| Compound | Symmetry | Case | Method | Result | expt. |
|---|---|---|---|---|---|
| PdHg$_{2}$ | P4/mmm, No. 123 | - | PET-OMAD-S (machine-learned potential) | G$_{VRH}$ 26.19 GPa; aggregate Young's modulus Y (VRH) 71.10 GPa; elastic constant C$_{11}$ 136.8 GPa; elastic constant C$_{12}$ 27.16 GPa; elastic constant C$_{13}$ 72.17 GPa; elastic constant C$_{33}$ 149.6 GPa | - |
| cubic boron monoarsenide | - | at a pressure of 4 GPa | DFT-PBEsol | G$_{VRH}$ 134.1 GPa; aggregate Young's modulus Y (VRH) 312.4 GPa; elastic constant C$_{11}$ 295.9 GPa; elastic constant C$_{12}$ 85.01 GPa; elastic constant C$_{44}$ 157.6 GPa | BAs (F-43m) at ambient pressure: C11 = 291 GPa (single crystal, 295 K, picosecond interferometry); BAs (cubic, F-43m) at ambient pressure: shear modulus = 128 GPa, Young's modulus = 388 GPa (single crystal), C12 = 79.5 GPa (single crystal, 298 K), C44 = 149 GPa (single crystal, 298 K) |
| Nb$_{6}$SnPb | Pm$\bar{3}$, No. 200 | - | PET-MAD-S 1.6 (machine-learned potential) | G$_{VRH}$ 57.82 GPa; aggregate Young's modulus Y (VRH) 152.3 GPa; maximum zone-centre phonon frequency ω$_{max}$ of the modelled cell 196.4 cm^-1; VRH Poisson's ratio 0.318; longitudinal wave speed c$_{L}$ in a polycrystal 4.731 km/s; transverse acoustic velocity v$_{T}$ in polycrystalline form 2.447 km/s | - |
| GaAlAs$_{2}$ | P$\bar{4}$m2, No. 115 | in the GaAlP$_{2}$ lattice | PET-OMat-S (machine-learned potential) | G$_{VRH}$ 38.14 GPa; aggregate Young's modulus Y (VRH) 102.3 GPa; elastic constant C$_{11}$ 167.3 GPa; elastic constant C$_{12}$ 63.52 GPa; elastic constant C$_{13}$ 91.23 GPa; elastic constant C$_{33}$ 139.3 GPa | - |
| half-Heusler TiPtGe | - | at a pressure of 6 GPa | DFT-PBEsol | G$_{VRH}$ 67.40 GPa; aggregate Young's modulus Y (VRH) 181.4 GPa; elastic constant C$_{11}$ 254.3 GPa; elastic constant C$_{12}$ 166.3 GPa; elastic constant C$_{44}$ 89.68 GPa | - |
| rhombohedral Sb | R-3m | - | PET-OMAD-S (machine-learned potential) | G$_{VRH}$ 25.07 GPa; aggregate Young's modulus Y (VRH) 61.80 GPa; elastic constant C$_{11}$ 82.65 GPa; elastic constant C$_{12}$ 25.00 GPa; elastic constant C$_{13}$ 23.50 GPa; elastic constant C$_{33}$ 48.48 GPa | shear modulus = 20.7 GPa (A7), Young's modulus = 75.8 GPa, C11 = 101.3 GPa (single crystal, 295 K), C12 = 34.5 GPa (single crystal, 295 K), C13 = 26.1 GPa (trigonal, single crystal, 293 K), C33 = 45 GPa (single crystal, 295 K) |
| scheelite-type calcium wolframate | - | - | PET-OMAD-S (machine-learned potential) | G$_{VRH}$ 28.31 GPa; aggregate Young's modulus Y (VRH) 76.12 GPa; elastic constant C$_{11}$ 142.2 GPa; elastic constant C$_{12}$ 69.54 GPa; elastic constant C$_{13}$ 47.10 GPa; elastic constant C$_{33}$ 127.9 GPa | shear modulus = 37.4 GPa (scheelite, single crystal, 298 K, isotropic average), Young's modulus = 96 GPa, C11 = 146 GPa (tetragonal, single crystal, 298 K), C12 = 65.2 GPa (1.5 K, ultrasound velocities), C13 = 50.4 GPa (single crystal, 293 K), C33 = 125 GPa (scheelite, single crystal, 298 K) |
| AlB2-type titanium diboride | P6/mmm, No. 191 | at a pressure of 5 GPa | PET-OMAD-S (machine-learned potential) | G$_{VRH}$ 261.4 GPa; aggregate Young's modulus Y (VRH) 589.1 GPa; elastic constant C$_{11}$ 679.7 GPa; elastic constant C$_{12}$ 83.16 GPa; elastic constant C$_{13}$ 100.3 GPa; elastic constant C$_{33}$ 469.3 GPa | TiB2 (P6/mmm) at ambient pressure: shear modulus = 259 GPa (ceramic, extrapolated to zero porosity), Young's modulus = 560 GPa (298 K), C12 = 48.98 GPa (single crystal, 300 K), C13 = 93 GPa (single crystal, dynamic resonance), C33 = 432 GPa (single crystal, dynamic resonance); TiB2 (hexagonal, P6/mmm) at ambient pressure: C11 = 671 GPa |
| L10 PtZn | P4/mmm | at 7.5 GPa | PET-OMAD-S (machine-learned potential) | G$_{VRH}$ 78.80 GPa; aggregate Young's modulus Y (VRH) 211.7 GPa; elastic constant C$_{11}$ 357.1 GPa; elastic constant C$_{12}$ 140.9 GPa; elastic constant C$_{13}$ 192.4 GPa; elastic constant C$_{33}$ 269.3 GPa | - |
| wurtzite aluminium nitride | P6$_{3}$mc, No. 186 | biaxial ε$_{∥}$ = +0.5%, (0001) plane | DFT-PBEsol | G$_{VRH}$ 118.6 GPa; aggregate Young's modulus Y (VRH) 296.1 GPa; elastic constant C$_{11}$ 371.2 GPa; elastic constant C$_{12}$ 130.2 GPa; elastic constant C$_{13}$ 105.4 GPa | unstrained AlN (P63mc): shear modulus = 127 GPa (ceramic, hot pressed, 1% porosity), C13 = 99 GPa; unstrained AlN (hexagonal, P63mc): Young's modulus = 345 GPa; unstrained AlN (wurtzite, P63mc): C11 = 410 GPa (300 K), C12 = 140 GPa (300 K) |
| RuSe2 | Pa-3 | - | PET-OMAD-S (machine-learned potential) | G$_{VRH}$ 100.9 GPa; aggregate Young's modulus Y (VRH) 245.3 GPa; elastic constant C$_{11}$ 314.2 GPa; elastic constant C$_{12}$ 58.90 GPa; elastic constant C$_{44}$ 86.13 GPa; VRH Poisson's ratio 0.216 | - |
| W2Al3 | I4/mmm | - | PET-OMAD-S (machine-learned potential) | G$_{VRH}$ 40.14 GPa; aggregate Young's modulus Y (VRH) 111.0 GPa; elastic constant C$_{11}$ 176.4 GPa; elastic constant C$_{12}$ 175.8 GPa; elastic constant C$_{13}$ 110.4 GPa; elastic constant C$_{33}$ 276.2 GPa | - |
| rock-salt lithium chloride | - | - | PET-OMAD-S (machine-learned potential) | G$_{VRH}$ 23.37 GPa; aggregate Young's modulus Y (VRH) 57.05 GPa; elastic constant C$_{11}$ 62.24 GPa; elastic constant C$_{12}$ 19.95 GPa; elastic constant C$_{44}$ 24.98 GPa; VRH Poisson's ratio 0.221 | shear modulus = 19.3 GPa, Young's modulus = 47.97 GPa (NaCl structure, polycrystal, 298 K, Voigt-Reuss-Hill average of single-crystal constants, from single-crystal elastic constants), C11 = 48.99 GPa (NaCl type, single crystal, 299 K), C12 = 23.1 GPa (single crystal, 300 K), C44 = 24.6 GPa (rock-salt, single crystal, 298 K), Poisson's ratio = 0.245 (298 K) |
| K2IBr | P4/mmm | - | PET-OMAD-S (machine-learned potential) | G$_{VRH}$ 6.49 GPa; aggregate Young's modulus Y (VRH) 16.68 GPa; maximum zone-centre phonon frequency ω$_{max}$ of the modelled cell 128.1 cm^-1; formation energy referenced to the Fm$\bar{3}$m phases of KI and KBr 15.79 meV atom⁻¹; VRH Poisson's ratio 0.286; longitudinal wave speed c$_{L}$ in a polycrystal 2.682 km/s | - |
| GaAl2N3 | P3m1 | -1% biaxial strain in the (0001) plane | DFT-PBEsol | G$_{VRH}$ 114.0 GPa; aggregate Young's modulus Y (VRH) 289.8 GPa; elastic constant C$_{11}$ 407.1 GPa; elastic constant C$_{12}$ 136.3 GPa; elastic constant C$_{13}$ 92.44 GPa | - |
| WIr2Ag | P4/mmm | - | PET-MAD-S 1.6 (machine-learned potential) | G$_{VRH}$ 87.67 GPa; aggregate Young's modulus Y (VRH) 228.6 GPa; elastic constant C$_{11}$ 313.0 GPa; elastic constant C$_{12}$ 106.9 GPa; elastic constant C$_{13}$ 155.3 GPa; elastic constant C$_{33}$ 288.1 GPa | - |
| AlB2-type niobium diboride | P6/mmm, No. 191 | at a pressure of 6 GPa | PET-OMAD-S (machine-learned potential) | G$_{VRH}$ 203.4 GPa; aggregate Young's modulus Y (VRH) 484.1 GPa; elastic constant C$_{11}$ 560.1 GPa; elastic constant C$_{12}$ 115.0 GPa; elastic constant C$_{13}$ 160.9 GPa; elastic constant C$_{33}$ 372.2 GPa | NbB2 (P6/mmm) at ambient pressure: Young's modulus = 637.43 GPa (293 K) |
| AlAg$_{3}$ | Pm$\bar{3}$m, No. 221 | - | PET-OMAD-S (machine-learned potential) | G$_{VRH}$ 28.84 GPa; aggregate Young's modulus Y (VRH) 79.33 GPa; maximum zone-centre phonon frequency ω$_{max}$ of the modelled cell 207.4 cm^-1; ΔH$_{mix}$ from the Fm$\bar{3}$m end members Al and Ag -79.86 meV atom⁻¹; VRH Poisson's ratio 0.376; longitudinal wave speed c$_{L}$ in a polycrystal 4.015 km/s | - |
| Fe$_{3}$Ag | Pm$\bar{3}$m, No. 221 | - | MACE-MPA-0 (machine-learned potential) | G$_{VRH}$ 50.08 GPa; aggregate Young's modulus Y (VRH) 135.5 GPa; maximum zone-centre phonon frequency ω$_{max}$ of the modelled cell 229.0 cm^-1; ΔH$_{mix}$ from the Fm$\bar{3}$m end members Ag and Fe 256.2 meV atom⁻¹; VRH Poisson's ratio 0.353; longitudinal wave speed c$_{L}$ in a polycrystal 5.097 km/s | - |
| IrO2 | P42/mnm | at 3 GPa | PET-OMAD-S (machine-learned potential) | G$_{VRH}$ 98.59 GPa; aggregate Young's modulus Y (VRH) 266.6 GPa; elastic constant C$_{11}$ 333.0 GPa; elastic constant C$_{12}$ 292.7 GPa; elastic constant C$_{13}$ 213.5 GPa; elastic constant C$_{33}$ 646.5 GPa | - |
| GaScN$_{2}$ | R$\bar{3}$m, No. 166 | - | DFT-PBEsol | G$_{VRH}$ 130.7 GPa; aggregate Young's modulus Y (VRH) 326.6 GPa; elastic constant C$_{11}$ 428.4 GPa; elastic constant C$_{12}$ 129.7 GPa; elastic constant C$_{13}$ 98.28 GPa | - |
| TaW$_{7}$ | Im$\bar{3}$m, No. 229 | - | EAM (force field) | G$_{VRH}$ 144.1 GPa; aggregate Young's modulus Y (VRH) 371.2 GPa; elastic constant C$_{11}$ 473.5 GPa; elastic constant C$_{12}$ 202.4 GPa; elastic constant C$_{44}$ 150.0 GPa; VRH Poisson's ratio 0.289 | - |
| matlockite-type SrFCl | P4/nmm, No. 129 | - | PET-OMAD-S (machine-learned potential) | G$_{VRH}$ 25.95 GPa; aggregate Young's modulus Y (VRH) 66.91 GPa; elastic constant C$_{11}$ 91.61 GPa; elastic constant C$_{12}$ 26.16 GPa; elastic constant C$_{13}$ 41.64 GPa; elastic constant C$_{33}$ 73.50 GPa | C11 = 93.8 GPa (ultrasonic and Brillouin scattering), C12 = 29.6 GPa (ultrasonic and Brillouin scattering), C33 = 76.8 GPa (ultrasonic and Brillouin scattering) |
| 3C-carborundum | F$\bar{4}$3m, No. 216 | at a pressure of 4 GPa | PET-OMAD-S (machine-learned potential) | G$_{VRH}$ 176.3 GPa; aggregate Young's modulus Y (VRH) 420.7 GPa; elastic constant C$_{11}$ 386.0 GPa; elastic constant C$_{12}$ 149.6 GPa; elastic constant C$_{44}$ 230.6 GPa; VRH Poisson's ratio 0.193 | SiC (F-43m) at ambient pressure: C44 = 236 GPa; SiC (cubic, F-43m) at ambient pressure: C11 = 390 GPa; SiC (zinc blende (3C, beta), F-43m) at ambient pressure: shear modulus = 192 GPa (quoted earlier experiment), C12 = 142 GPa (quoted earlier experiment); SiC (β, F-43m) at ambient pressure: Poisson's ratio = 0.19; SiC (β, zincblende, F-43m) at ambient pressure: Young's modulus = 480 GPa |
| ScAuO2 | P63/mmc | - | DFT-PBEsol | G$_{VRH}$ 43.54 GPa; aggregate Young's modulus Y (VRH) 119.1 GPa; elastic constant C$_{11}$ 209.7 GPa; elastic constant C$_{12}$ 76.14 GPa; elastic constant C$_{13}$ 119.1 GPa | - |
| InMgBi | P4/nmm, No. 129 | - | DFT-PBEsol | G$_{VRH}$ 8.56 GPa; aggregate Young's modulus Y (VRH) 23.72 GPa; elastic constant C$_{11}$ 49.09 GPa; elastic constant C$_{12}$ 36.64 GPa; elastic constant C$_{13}$ 17.84 GPa; elastic constant C$_{33}$ 68.09 GPa | - |
| SiGe$_{7}$ | P$\bar{4}$3m, No. 215 | - | DFT-PBEsol | G$_{VRH}$ 50.86 GPa; aggregate Young's modulus Y (VRH) 123.2 GPa; maximum zone-centre phonon frequency ω$_{max}$ of the modelled cell 377.4 cm^-1; ΔH$_{mix}$ from the Fd$\bar{3}$m end members Ge and Si 6.281 meV atom⁻¹; VRH Poisson's ratio 0.211; estimated Vickers hardness (empirical correlation) 7.681 GPa | - |
| zinc-blende beryllium monosulfide | F$\bar{4}$3m, No. 216 | ε_[111] = +1.5%, uniaxial | DFT-PBEsol | G$_{VRH}$ 65.45 GPa; aggregate Young's modulus Y (VRH) 159.3 GPa; E$_{strain}$ 1.732 meV atom⁻¹; uniaxial stress (+ tensile, − compressive) 2.839 GPa; VRH Poisson's ratio 0.217 | - |
| Ni2B | I4/mcm | - | PET-OMAD-S (machine-learned potential) | G$_{VRH}$ 102.9 GPa; aggregate Young's modulus Y (VRH) 273.3 GPa; elastic constant C$_{11}$ 409.8 GPa; elastic constant C$_{12}$ 216.2 GPa; elastic constant C$_{13}$ 187.8 GPa; elastic constant C$_{33}$ 386.4 GPa | - |
| WIr$_{2}$Ti | P4/mmm, No. 123 | - | PET-MAD-S 1.6 (machine-learned potential) | G$_{VRH}$ 92.56 GPa; aggregate Young's modulus Y (VRH) 245.4 GPa; elastic constant C$_{11}$ 414.6 GPa; elastic constant C$_{12}$ 138.7 GPa; elastic constant C$_{13}$ 145.4 GPa; elastic constant C$_{33}$ 421.7 GPa | - |
| delafossite ScCuO$_{2}$ | R$\bar{3}$m, No. 166 | - | PET-OMAD-S (machine-learned potential) | G$_{VRH}$ 31.96 GPa; aggregate Young's modulus Y (VRH) 89.24 GPa; elastic constant C$_{11}$ 202.5 GPa; elastic constant C$_{12}$ 77.65 GPa; elastic constant C$_{13}$ 102.8 GPa; elastic constant C$_{33}$ 378.9 GPa | - |
| CaCN$_{2}$ (calcium carbodiimide) | R$\bar{3}$m, No. 166 | biaxial ε$_{∥}$ = +0.75%, (0001) plane | DFT-PBEsol | G$_{VRH}$ 19.64 GPa; aggregate Young's modulus Y (VRH) 54.00 GPa; elastic constant C$_{11}$ 100.0 GPa; elastic constant C$_{12}$ 35.72 GPa; elastic constant C$_{13}$ 54.17 GPa | - |